| Compound | Symmetry | System | Functional | Remark | Result | expt. |
|---|---|---|---|---|---|---|
| rhombohedral Sc2SbPO6 | R3m | - | GGA-PBEsol | - | calculated band gap 3.2 eV | - |
| tetragonal FeScGe | I4/mmm | ferromagnetic | r²SCAN | doubtful: it relaxed to a cell whose proportions differ from the given one's by over 8% | net moment 0.8 μB/atom | - |
| HfTaSnSe6 | Cm | at 4.5 GPa | r²SCAN+D3(BJ) | - | density of states within about 0.2 eV of the Fermi level 0.216 states/eV per atom | - |
| 2H-zinc monoselenide | - | under uniaxial strain of -0.75% in the [1-100] direction | HSE | - | volume 23 Å³/atom | unstrained ZnSe (P63mc): volume = 22.39 Å³/atom (diffraction) |
| C2H3AuClN | P21/m | at 0.5 GPa | TPSS | - | hole mass (harmonic mean over directions) 2.540 m_e | - |
| Cd3Zn4S5Se2 | R3m | on the lattice of Mg3Zn4S5Se2 | r²SCAN | - | hole mass (harmonic mean over directions) 0.504 m_e | - |
| monoclinic Ga2AlHf6N3 | C2/m | - | r²SCAN | - | mean distance from the Hf site to its 3 nearest neighbours 2.239 Å | - |
| AuSnBi | I4mm | - | LDA | - | density of states within about 0.2 eV of the Fermi level 0.397 states/eV per atom; mean Fermi velocity 8.929 10⁵ m/s | - |
| ZrSnPtS6 | P3m1 | - | rev-vdW-DF2 | - | hole mass (harmonic mean over directions) 1.322 m_e | - |
| HfZrSnSe6 | R-3 | R-3 order with 0% unlike pairs | r²SCAN+D3(BJ) | - | energy of formation -1.2 eV/atom | - |
| VNiSi | P63/mmc | - | AM05 | - | energy of formation -0.6 eV/atom | - |
| monoclinic Al5Ni2Ti | P2/m | - | HSE | - | lowest optical phonon at the zone centre (negative if imaginary) -49.71 cm⁻¹ | - |
| TiSn2S3Se3 | R3 | +1% uniaxial strain along [11-20] | HSE06+D3 | - | calculated smallest direct gap 1.278 eV; energy relative to the unstrained cell 0.673 meV/atom; uniaxial stress, positive in tension 0.960 GPa | - |
| trigonal Ga3In3Sb2As4 | P3m1 | - | vdW-DF2 | - | calculated band gap 0.0 eV | - |
| PbMg5Se4Te2 | P3m1 | - | rSCAN | doubtful: it includes the strain energy of another functional's geometry | energy of formation -1.1 eV/atom | - |
| tetragonal CdPd5Sb | P4/mmm | - | r²SCAN | - | density of states within about 0.2 eV of the Fermi level 0.327 states/eV per atom | - |
| cubic GaGe | F-43m | - | r²SCAN | - | density 5.083 g/cm³; mean distance to the nearest neighbour 2.472 Å; lattice constant a 5.708 Å; mean distance from the Ga site to its 4 nearest neighbours 2.472 Å | - |
| rhombohedral B7As3Sb4 | R3 | - | GGA-PBEsol | doubtful: the k-points may have missed a band edge, or a crossing of bands | calculated smallest direct gap 1.932 eV | - |
| cubic GaYF6 | Fm-3m | - | HSE | - | volume 17 Å³/atom | - |
| AgLi2IrH6 | P-3m1 | -1% biaxial strain in the (0001) plane | r²SCAN | - | volume 10 Å³/atom | - |
| orthorhombic CdSn2PbTe4 | Pmm2 | - | PET-OMAD-S (machine-learned potential) | - | bulk modulus 44 GPa | - |
| RhCu7 | Fm-3m | - | r²SCAN+rVV10 | - | density of states within about 0.2 eV of the Fermi level 0.435 states/eV per atom | - |
| Sn4PbSiN2 | P2/m | - | GGA-PBEsol | - | density 7.874 g/cm³; mean distance to the nearest neighbour 2.549 Å; lattice constant a 5.614 Å; lattice constant b 3.309 Å; lattice constant c 8.605 Å; β of the conventional cell 103.1 ° | - |
| rhombohedral MoLa2MgO6 | R-3 | - | r²SCAN | - | density 6.544 g/cm³; mean distance to the nearest neighbour 2.100 Å; lattice constant a 5.680 Å; lattice constant c 13.46 Å; mean distance from the Mo site to its 6 nearest neighbours 2.024 Å | - |